Compound	Space group	System	Theory	Remark	Result	lab value
NbSi₆V₂	C222	under 2 GPa pressure	LDA	-	DOS within ~0.2 eV of EF 0.489 states/eV per atom	-
AgAuSn8	C222	-	WC	-	DOS within ~0.2 eV of EF 0.465 states/eV per atom	-
NbN	P63mc	-	MS2	-	DOS within ~0.2 eV of EF 0.272 states/eV per atom; average band velocity magnitude at EF 3.210 10⁵ m/s	-
Ba₂LaNbO₆	C2/m	-3% isotropic strain within the (100) plane	PW91	doubtful	effective mass of electrons 0.75 mₑ	-
ordered Al₁.₅Ga₀.₅O₃	R3	under 12 GPa pressure	PBEsol	-	V/N 8.4 Å³/atom	-
CaF₄Pb	R3̄m	-	SevenNet-l3i5 (machine-learned potential)	-	ΔHf -3.19 eV atom⁻¹	-
GeS₄SbSc	I4̄m2	-	PET-OMat-S (machine-learned potential)	without LO-TO splitting	highest optical phonon frequency at Γ 241 cm^-1	-
Sr2ZrHfO6	I4/m	-	PBEsol	-	effective mass of electrons 0.65 mₑ	-
defect chalcopyrite CdAl2Se4	I-4	+0.8% biaxial strain in the (001) plane	PBE0@PBE	-	computed band gap 3.66 eV	unstrained CdAl2Se4 (I-4): band gap = 3.08 eV (13 K, optical energy gap)
BaClF	P4/nmm	cell parameters taken from BaFBr	PBEsol	-	computed lowest direct band-gap energy E_dir 5.345 eV	-
CdMn₂O₄Zn	P4/mmm	-	PBE	not the ground state	total magnetic moment per atom 1.24 μB/atom	-
ReO3-type O₃W	-	-	PBE	-	V/N 14.1 Å³/atom	O3W (P21/c): volume = 13.24 Å³/atom (diffraction)